DFT results

Calculations on n-type carriers in Ba$_5$SrTe$_6$ (C2/m, #12) with HSE06 + SOC yield a Seebeck coefficient α for a doping density of 1e+18/cm³ at 900 K of -624 uV/K, a Seebeck coefficient α for a doping density of 1e+19/cm³ at 900 K of -426 uV/K, a Seebeck coefficient α for a doping density of 1e+20/cm³ at 900 K of -233 uV/K and a Seebeck coefficient α for a doping density of 1e+21/cm³ at 900 K of -79 uV/K. With HSE06 + SOC, we obtain for Cu3AsSe3S (Cm) an intrinsic carrier concentration at 300 K of 1.1e+19 cm⁻³, an intrinsic carrier concentration at 600 K of 3.2e+19 cm⁻³ and an intrinsic carrier concentration at 900 K of 7e+19 cm⁻³. Calculations on n-type carriers in anti-Ruddlesden–Popper Ca$_4$Bi$_2$O with HSE06 + SOC yield a Seebeck coefficient α for a doping density of 1e+18/cm³ at 900 K of -489 uV/K, a Seebeck coefficient α for a doping density of 1e+19/cm³ at 900 K of -316 uV/K and a Seebeck coefficient α for a doping density of 1e+20/cm³ at 900 K of -161 uV/K. With r²SCAN, we obtain for Sr$_4$Zr$_4$O$_{11}$ (Pm, #6) a C46 of -0.3 GPa. Calculations on benitoite-type TlGe$_3$TaO$_9$ with r²SCAN (remark: signs depend on the cell's orientation) yield a SHG coefficient d$_{22}$ of 0.31 pm/V. With HSE06 + SOC, we obtain for n-type carriers in Cd$_2$GeP$_4$ (Pnma, #62) a Seebeck coefficient α for a doping density of 1e+18/cm³ at 900 K of -645 uV/K, a Seebeck coefficient α for a doping density of 1e+19/cm³ at 900 K of -449 uV/K, a Seebeck coefficient α for a doping density of 1e+20/cm³ at 900 K of -254 uV/K and a Seebeck coefficient α for a doping density of 1e+21/cm³ at 900 K of -83 uV/K. Calculations on holes in AgMgGaF6 (P-31c) with HSE06 + SOC (remark: The holes are so heavy that they may hop rather than move in bands, which the calculation assumes) yield a Seebeck coefficient α for a doping density of 1e+18/cm³ at 600 K of 846 uV/K, a Seebeck coefficient α for a doping density of 1e+19/cm³ at 600 K of 648 uV/K, a Seebeck coefficient α for a doping density of 1e+20/cm³ at 600 K of 449 uV/K and a Seebeck coefficient α for a doping density of 1e+21/cm³ at 600 K of 249 uV/K. With r²SCAN, we obtain for ceria (CeO2) (Fm-3m) a phonon cutoff frequency of 582 cm-1, a zone-center wavenumber ν$_{LO}$ of the highest longitudinal mode of 542 cm-1, a first moment of the normalized phonon density of states of 297 cm-1, a Debye temperature from the mean lattice vibrational frequency of 570 K, a max. phononic bandgap width of 44 cm-1 and a ZPE of 55.3 meV/atom. Experiment gives CeO2 (Fm-3m) a zone-centre LO phonon of 585 cm⁻¹ (fluorite) and a Debye temperature of 455 K (polycrystal, calorimetric, T^3 term of the heat capacity below 10 K). With r²SCAN, we obtain for Y$_2$AgBiO$_6$ (R3, #146) (remark: signs depend on the cell's orientation) a piezoelectric strain constant d11 of -0.8 pC/N, a piezoelectric strain constant d14 of 2.9 pC/N, a piezoelectric strain constant d15 of 2.0 pC/N, a piezoelectric strain constant d22 of -0.1 pC/N, a piezoelectric strain constant d31 of 0.0 pC/N and a piezoelectric strain constant d33 of -13.3 pC/N. With r2SCAN+U, we obtain for LiCoF$_4$ (P2$_1$/c, #14) (temp. 300 K) a frequency ω at which the normalized cumulative κ$_L$ of 100 nm grains reaches 50% of 96 cm-1 and a frequency ω at which the normalized cumulative κ$_L$ of 100 nm grains reaches 90% of 217 cm-1. Calculations on ZnMnScS$_4$ (Imma, #74) (temp. 300 K) with r²SCAN yield a frequency ω at which the normalized cumulative κ$_L$ of 100 nm grains reaches 50% of 66 cm-1 and a frequency ω at which the normalized cumulative κ$_L$ of 100 nm grains reaches 90% of 168 cm-1. Calculations on BaIr$_2$GaAs (I4mm, #107) with r²SCAN yield an a-axis plasma energy of 2.6 eV and a plasma energy along the c axis of 3.7 eV. Calculations on holes in wurtzite-derived Mg2SbN3 (Cmc21) with HSE06 + SOC yield a max. power factor/τ (T = 300 K) of 7.4 ×10¹⁰ W/(m K² s), a max. power factor/τ (T = 600 K) of 22 ×10¹⁰ W/(m K² s) and a max. power factor/τ (T = 900 K) of 36 ×10¹⁰ W/(m K² s). With HSE06 + SOC, we obtain for holes in K2TiSi6O15 (P-1) a max. power factor/τ (T = 300 K) of 8.9 ×10¹⁰ W/(m K² s), a max. power factor/τ (T = 600 K) of 10 ×10¹⁰ W/(m K² s) and a max. power factor/τ (T = 900 K) of 10 ×10¹⁰ W/(m K² s). With r²SCAN, we obtain for Zn2GeSiN4 (I-4) a root mean square atomic displacement (Zn, ∥ c, 298 K) of 0.072 Å, a root-mean-square displacement of zinc perpendicular to the c axis at 298 K of 0.066 Å, a root mean square atomic displacement (Ge, ∥ c, 298 K) of 0.053 Å, a root-mean-square displacement of germanium perpendicular to the c axis at 298 K of 0.053 Å, a root mean square atomic displacement (Si, ∥ c, 298 K) of 0.053 Å and a root-mean-square displacement of silicon perpendicular to the c axis at 298 K of 0.053 Å. Calculations on MnCrVSe$_4$ (Cm, #8) with r²SCAN yield an average self-force constant of Mn of 89 N/m, an average self-force constant of Cr of 123 N/m, an average self-force constant of V of 113 N/m and an average self-force constant of Se of 107 N/m. With r2SCAN+U, we obtain for Ruddlesden-Popper Sr$_3$Fe$_2$O$_6$ a volume of 13.8 Å³ per atom. With HSE06 + SOC, we obtain for n-type carriers in trisodium bismuthide (Fm-3m, #225) a largest ratio of power factor to scattering time at 600 K with a thermopower of at least 100 μV/K in magnitude of 13 ×10¹⁰ W/(m K² s). With r²SCAN, we obtain for SnGe2O4 (P42/mbc) (at 600 K) a cubic anharmonic force as a percentage of the harmonic force at classical thermal displacements of 22, a 100 × τ$_{4ph}$⁻¹/τ$_{total}$⁻¹ for heat-carrying modes of 11 and a Wigner coherence term as a percentage of total κ$_L$ of 11. With r2SCAN+U, we obtain for Ca2MgFeSi4O12 (C2) a volume of 11.2 Å³ per atom. Calculations on cadmium(II) telluride (P6$_4$22, #181) with HSE06 + SOC yield an intrinsic carrier concentration at 600 K of 3.7e+15 cm⁻³ and an intrinsic carrier concentration at 900 K of 9.9e+16 cm⁻³. With HSE06, we obtain for Sr2CaSb2 (P-3m1) an ion-clamped dielectric constant of 8.12, a n of 2.85, a birefringence of 0.033, a reflectivity below the band gap of 0.231 and an electronic polarisability of 30.5 Å³ per formula unit. With HSE06 + SOC, we obtain for hole-type charge carriers in Sr$_2$IrTaO$_6$ (C2/m, #12) a Seebeck coefficient α for a doping density of 1e+18/cm³ at 600 K of 801 uV/K, a Seebeck coefficient α for a doping density of 1e+19/cm³ at 600 K of 603 uV/K, a Seebeck coefficient α for a doping density of 1e+20/cm³ at 600 K of 405 uV/K and a Seebeck coefficient α for a doping density of 1e+21/cm³ at 600 K of 209 uV/K. With r²SCAN, we obtain for Be2SnSiP4 (I-4) (remark: signs depend on the cell's orientation) a piezoelectric strain constant d14 of -1.2 pC/N, a piezoelectric strain constant d15 of -0.3 pC/N, a piezoelectric strain constant d31 of -0.4 pC/N and a piezoelectric strain constant d36 of -0.7 pC/N.